- FeCoSi (Pnma): DFT (r2SCAN) calculated energy band gap 0.00 eV
- trigonal Ag$_{2}$Ca$_{3}$P$_{4}$Zn$_{2}$ (P$\bar{3}$m1, trigonal): hybrid DFT (HSE06) calculated energy band gap 0.11 eV
- cubic BaO$_{3}$Sn (Pm$\bar{3}$m, cubic): r2SCAN0 average volume per atom 13.8 Å^3/atom; vs observed: volume = 13.87 Å³/atom (diffraction)
- O$_{3}$Rh$_{2}$(II): DFT (r2SCAN) maximum directional lattice thermal conductivity at 300 K from the Boltzmann transport equation with r2SCAN 51.94 W/(m K)